- BeCd$_3$Te$_3$S (Cm, #8), in the unit cell of BeZn$_3$Te$_3$S: HSE06 computed minimum direct band gap 2.158 eV
- MnRuPtAl (F-43m, #216): r2SCAN+SOC computed band gap 0.00 eV
- LiYAuIn (F-43m): M06-SX computed minimum direct band gap 1.265 eV
- YAuSTe (R-3m, #166): HSE06 mass per unit volume 7.295 g/cm^3, nearest-neighbor distance averaged over all atoms 2.748 Å, lattice parameter a 4.491 Å, c-axis lattice parameter 34.84 Å, average nearest-neighbor distance at the 4-coordinate Au site 2.874 Å
- SrGa$_2$Ge$_2$ (P-3m1, #164): SG4 ΔE$_f$ -0.35 eV per atom
- Fr$_3$TeSe (P-6, #174): r2SCAN+rVV10 (remark: doubtful) average electron effective mass 0.48 m0
- PdCuGa$_2$ (P4/mmm, #123): PBEsol electronic density of states near the Fermi level (within about 0.2 eV) 0.227 states/eV per atom, mean carrier speed at the Fermi energy 10.51 10⁵ m/s, Drude plasma energy ħω_p averaged over directions 7.435 eV, ab-plane unscreened plasma frequency 7.329 eV, c-axis Drude plasma frequency 7.643 eV, product of resistivity and electron mean free path, averaged over directions 10.44 10⁻¹⁶ Ω m²
- Fe$_3$Se$_4$ (Fd-3m, #227), under 5 GPa pressure: r2SCAN computed band gap 0.00 eV; vs experiment: Fe3Se4 (C2/m) at ambient pressure: band gap 0 eV (metallic, no gap)
- Ti$_6$Nb$_2$Pd$_3$Pt (I4mm, #107): optB88-vdW (remark: doubtful: it includes the strain energy of another functional's geometry) E$_{mix}$ (ref. Ti$_3$NbPd$_2$ and Ti$_3$NbPt$_2$, both P4/mmm) -7.479 meV atom⁻¹
- Nb$_2$IrCo$_3$ (R-3m, #166): PET-OMat-S (machine-learned potential) second-order elastic constant C$_{44}$ 115.5 GPa, ν$_H$ 0.295, polycrystalline longitudinal sound velocity 5.766 km s⁻¹, transverse acoustic velocity v$_T$ in polycrystalline form 3.110 km s⁻¹, Debye temperature from elastic constants 433.2 K
- NbMoRuC (P-6m2, #187): PET-OMAD-S (machine-learned potential) G$_{Hill}$ 105.5 GPa, isotropic Young's modulus in the Voigt–Reuss–Hill (VRH) scheme 279.2 GPa, second-order elastic constant C$_{11}$ 424.6 GPa, second-order elastic constant C$_{12}$ 155.6 GPa, second-order elastic constant C$_{13}$ 184.1 GPa, second-order elastic constant C$_{33}$ 476.9 GPa
- TiRuSi (P-62m, #189): HSE06 electronic density of states near the Fermi level (within about 0.2 eV) 0.390 states/eV per atom
- LuZnAsO (P4/nmm, #129): PET-MAD-S 1.6 (machine-learned potential) bulk modulus B 82 GPa
- L12 Fe$_3$Ga, (001) in-plane biaxial strain of +1%: HSE06 (remark: without LO-TO splitting) highest optical phonon frequency at Γ 292 cm⁻¹
- PtTe$_2$ (Pnnm, #58): r2SCAN mass per unit volume 9.577 g/cm^3, nearest-neighbor distance averaged over all atoms 2.723 Å, lattice parameter a 5.579 Å, unit-cell edge length b 6.723 Å, c-axis lattice parameter 4.163 Å, average nearest-neighbor distance at the 6-coordinate Pt site 2.734 Å; vs experiment: PtTe2 (CdI2 type, P-3m1): density 9.8 g/cm³ (single crystal, slightly Pt-deficient, trace S, hydrostatic weighing)
- InAl$_4$Sb$_5$ (I-4m2, #119), (001) in-plane biaxial strain of -2.4%: PBEsol mean atomic volume 29.5 A^3/atom